First-principles data

Q: What does r²SCAN+U fit to orders, mean field give for CsI3Ni (Pm-3m) (transition: Néel)?
A: The mean-field T_N from exchange constants fitted to magnetic orderings is 524 K.

Task: estimate the r²SCAN+U result for β-Mn2V2O7 (C2/m).
Answer: density ρ 3.84 g/cc and decomposition energy (negative if stable) -16 meV atom⁻¹
Experiment gives it a density of 3.79 g/cm³ (thortveitite type, pycnometry).

Q: What does r²SCAN+D4 give for (C4H6O2)(Cl2) (P-1)?
A: The theoretical VBM–CBM gap is 2.9 eV.

Task: estimate the r2SCAN result for GdNiP (I4_1md).
Answer: rigidity modulus 66 GPa and E-modulus 170 GPa

Q: What does r2SCAN give for O2Te (Pc)?
A: The theoretical VBM–CBM gap is 3.7 eV.
As measured, O2Te (α, P41212) has an optical gap of 3.75 eV.

Q: What does r2SCAN give for Be3F9LiSr (R3)?
A: The net magnetic moment μ is 0.0 μ_B/atom.

Q: What does PBE give for LuRu2Ta (Fm-3m)?
A: The net magnetic moment μ is 0.0 μ_B/atom.

Q: What does PBEsol give for Sb2Ti5V (P-4m2)?
A: The mean atomic volume is 17 Å3/atom.

Q: What does r²SCAN+rVV10 give for HfLiRbTe3 (P2_1/m)?
A: The bulk modulus K is 25 GPa.

Task: estimate the r²SCAN+U+rVV10 result for MnV3O2(OH)9·H2O (P1) (remark: the magnetic order is undecided).
Answer: net magnetic moment μ 0.3 μ_B/atom

Task: estimate the HSEsol result for Cu2PRb (Fd-3m).
Answer: E_f -0.1 eV per atom

Q: What does r²SCAN+rVV10 give for NaCl-type MnTe?
A: The E_f is -0.5 eV per atom.
In the lab, MnTe (P63/mmc) shows a formation enthalpy of -109 kJ/mol (at 298 K, from electromotive forces at 300–450 K).

Task: estimate the PBEsol+DMFT at 600 K with a fixed double counting result for YMn6GaGe5 (P-6m2) (double counting: fixed, kelvin: 600).
Answer: magnetic-ion character at the poorer band edge in DMFT, set to 0 if gapless or if a wide band determines the gap 0.0 %

Q: What does HSE06 give for CsGeBr2Cl (Cm)?
A: The theoretical VBM–CBM gap is 1.7 eV.

Q: What does HSEsol give for As2K2Zn (C2/c)?
A: The net magnetic moment μ is 0.0 μ_B/atom.

Q: What does r²SCAN+U give for Br2CoI4Th (C2/m)?
A: The mean atomic volume is 44 Å3/atom.

Task: estimate the r2SCAN result for Mg6Pb2Si (Immm).
Answer: net magnetic moment μ 0.0 μ_B/atom

Task: estimate the r²SCAN+rVV10 result for Al3In2P5 (I-4m2).
Answer: E_f -0.6 eV per atom

Task: estimate the r²SCAN+U result for F6FeMn2 (Pnnm).
Answer: mean atomic volume 13 Å3/atom

Q: What does r²SCAN+U give for fresnoite-type Ba2O8Si2V?
A: The mean atomic volume is 15 Å3/atom.
In experiments on it, the volume is 14.53 Å³/atom (diffraction).

Task: estimate the r2SCAN result for Cu3Mg2TlY3 (Amm2).
Answer: bulk modulus K 69 GPa

Task: estimate the PBE result for C2MoSe2Ti3 (P2_1/m).
Answer: E_f -0.8 eV per atom

Task: estimate the DD-r²SCANH with spin-orbit coupling result for beta-CrHgO4.
Answer: theoretical VBM–CBM gap 3.4 eV

Task: estimate the PBE result for Gd2LiO6V (P2_1/c).
Answer: highest magnetic moment on any atom 6.79 Bohr magnetons, saturation magnetic polarisation Js 0.00 T and magnetic energy difference ΔE = E_other − EFM (lowest-energy other order) -3 meV per magnetic atom

Task: estimate the r2SCAN result for Al3InSe6 (Pc).
Answer: density ρ 4.20 g/cc, decomposition energy (negative if stable) 9 meV atom⁻¹ and cohesive energy 3.76 eV per atom

Q: What does r²SCAN+U+rVV10 give for Br2ITi (Cmcm)?
A: The E_f is -1.2 eV per atom.

Task: estimate the r2SCAN result for Ir2Sn2Sr (P4/nmm).
Answer: net magnetic moment μ 0.0 μ_B/atom

Task: estimate the PBE result for Re2SiTi (Fm-3m).
Answer: E_f -0.3 eV per atom

Task: estimate the PBEsol result for Ir6PtB3 (R3m).
Answer: mean atomic volume 12 Å3/atom

Task: estimate the r2SCAN result for CoIr2MnSi2 (P2_1/m).
Answer: highest magnetic moment on any atom 3.81 Bohr magnetons, saturation magnetic polarisation Js 0.00 T, absolute spin polarisation at the Fermi level 0.0 % and magnetic energy difference ΔE = E_other − EFM (lowest-energy other order) -2.4 meV per magnetic atom

Q: What does r²SCAN+D4 give for Lu3Te4 (C2/m)?
A: The net magnetic moment μ is 0.0 μ_B/atom.

Q: What does PBEsol give for AuBe5-type ZrNi5 (F-43m)?
A: The theoretical VBM–CBM gap is 0.0 eV.
Experimentally, it has a band gap of 0 eV (AuBe5 type, a metal, no gap).